DFT results

compound & symmetry & functional & remark & result & experiment \\
\hline
LiAg3Ti2O6 & C2/m & HSE06 hybrid DFT & - & calculated smallest direct band-gap energy E$_{g}$,dir 2.79 eV; calculated band gap with SOC 2.72 eV & - \\
CuReCl$_{4}$ & No. 186 & r2SCAN+rVV10 & - & calculated smallest direct band-gap energy E$_{g}$,dir 0.74 eV & - \\
Na$_{4}$W$_{5}$S$_{20}$ & No. 1 & r2SCAN+rVV10 & - & calculated smallest direct band-gap energy E$_{g}$,dir 1.69 eV & - \\
ZnTe & No. 186 & HSE06 hybrid DFT & - & calculated smallest direct band-gap energy E$_{g}$,dir 2.32 eV & ZnTe (F-43m): band gap 2.39 eV (2 K) \\
Al2BiSb & P-4m2 & r2SCAN meta-GGA & - & calculated smallest direct band-gap energy E$_{g}$,dir 0.99 eV & - \\
Mg$_{4}$N$_{2}$S & No. 227 & HSE06 hybrid DFT & - & calculated smallest direct band-gap energy E$_{g}$,dir 3.33 eV & - \\
Na8SiO6 & P63cm & HSE06 hybrid DFT & - & calculated smallest direct band-gap energy E$_{g}$,dir 3.60 eV & - \\
Al$_{2}$SiSe & No. 115 & HSE06 hybrid DFT & - & calculated smallest direct band-gap energy E$_{g}$,dir 1.30 eV & - \\
Mg$_{2}$Ga$_{2}$O$_{3}$ & No. 166 & r2SCAN meta-GGA & - & calculated smallest direct band-gap energy E$_{g}$,dir 1.24 eV; calculated band gap with SOC 0.31 eV & - \\
InGa$_{3}$Sb$_{3}$As & No. 31 & r2SCAN+rVV10 & - & calculated smallest direct band-gap energy E$_{g}$,dir 0.25 eV & - \\
V2(BF4)F6 & P1 & r2SCAN+U+rVV10 & - & calculated smallest direct band-gap energy E$_{g}$,dir 0.81 eV & - \\
CsAlTe$_{2}$ & No. 15 & HSE06 hybrid DFT & - & calculated smallest direct band-gap energy E$_{g}$,dir 3.11 eV; calculated band gap with SOC 2.82 eV; D$_{calc}$ 4.02 g/cm3; signed distance to the hull of all other phases (positive above) -95 meV/atom & - \\
Zn$_{3}$Ta$_{2}$O$_{8}$ & No. 15 & HSE06 hybrid DFT & - & calculated smallest direct band-gap energy E$_{g}$,dir 5.40 eV; calculated band gap with SOC 5.40 eV; D$_{calc}$ 7.09 g/cm3; signed distance to the hull of all other phases (positive above) -14 meV/atom & band gap 4.5 eV (powder, UV-Vis diffuse reflectance) \\
MgZnGaS$_{3}$Cl & No. 14 & HSE06 hybrid DFT & - & calculated smallest direct band-gap energy E$_{g}$,dir 3.92 eV; D$_{calc}$ 3.06 g/cm3; signed distance to the hull of all other phases (positive above) 33 meV/atom & - \\
YCuS$_{2}$ & No. 62 & HSE06 hybrid DFT & - & calculated smallest direct band-gap energy E$_{g}$,dir 2.74 eV; calculated band gap with SOC 2.63 eV & - \\
HoInTe$_{2}$ & No. 166 & HSE06 hybrid DFT & 4f levels left out & calculated smallest direct band-gap energy E$_{g}$,dir 1.31 eV & - \\
SnWO$_{4}$ & No. 15 & HSE06 hybrid DFT & - & calculated smallest direct band-gap energy E$_{g}$,dir 3.81 eV; calculated band gap with SOC 3.73 eV; D$_{calc}$ 6.56 g/cm3; signed distance to the hull of all other phases (positive above) 64 meV/atom & SnWO4 (β (cubic), P213): band gap 2.7 eV (direct, approximate); SnWO4 (β, cubic, P213): band gap 2.6 eV \\
GaAl2Sb3 & Cc & r2SCAN+rVV10 & - & calculated smallest direct band-gap energy E$_{g}$,dir 1.25 eV & - \\
PbZr3O8 & I-42m & HSE06 hybrid DFT & - & calculated smallest direct band-gap energy E$_{g}$,dir 3.67 eV; calculated band gap with SOC 3.61 eV & - \\
CdO$_{2}$ & No. 58 & HSE06 hybrid DFT & - & calculated smallest direct band-gap energy E$_{g}$,dir 2.88 eV; calculated band gap with SOC 2.68 eV & - \\
B4 MgS & - & HSE06 hybrid DFT & - & calculated smallest direct band-gap energy E$_{g}$,dir 4.53 eV & - \\
SrLaZnTaO$_{6}$ & No. 4 & HSEsol & - & calculated smallest direct band-gap energy E$_{g}$,dir 5.63 eV; D$_{calc}$ 7.56 g/cm3; signed distance to the hull of all other phases (positive above) -6 meV/atom & - \\
CsTaMoSe$_{2}$S$_{2}$ & No. 25 & HSE06 hybrid DFT & - & calculated smallest direct band-gap energy E$_{g}$,dir 1.49 eV; calculated band gap with SOC 1.30 eV & - \\
Nb$_{3}$VO$_{6}$(SO$_{4}$)$_{4}$ & No. 2 & HSE06 hybrid DFT & - & calculated smallest direct band-gap energy E$_{g}$,dir 4.16 eV; calculated band gap with SOC 4.16 eV & - \\